We ran anisotropic Eliashberg theory in PBEsol on IrTi$_2$ in I4/mmm and found that its superconducting temperature by anisotropic Eliashberg theory is 0.0 K. When Li$_2$GeO$_3$ in Cmc2$_1$ is calculated with HSE06, the calculated least direct gap is 5.74 eV. As measured, it has an optical gap of 6.0 eV. When RaNaF$_3$ in R-3c is calculated with r2SCAN+rVV10 (remark: without LO-TO splitting), the top optical phonon is 409 cm⁻¹. When SnTlNi$_3$Se$_2$ in R-3m is calculated with r²SCAN, the calculated band gap is 0.00 eV.